Computed values

HgCd4SeTe4 (R3m) by DFT-r2SCAN -> lattice constant a 4.583 Å, lattice constant c 56.02 Å, density 6.060 g/cm³, mean distance to the nearest neighbour 2.783 Å, shortest distance from Te to its first shell of neighbours 2.821 Å, longest distance from Te to its first shell of neighbours 2.844 Å
Be2Zn2STe3 (Pmm2) by DFT-r2SCAN -> calculated band gap 1.98 eV
Zn2InN (P63/mmc), on the lattice of Mg2InN by rMS-RPBEl -> density of states within about 0.2 eV of the Fermi level 0.347 states/eV per atom
M'-GdTaO4, +1% biaxial strain in the (001) plane by DFT-HSE06 -> volume 12.8 Å³/atom; vs experiment: unstrained GdTaO4 (P2/c): volume = 12.61 Å³/atom (diffraction)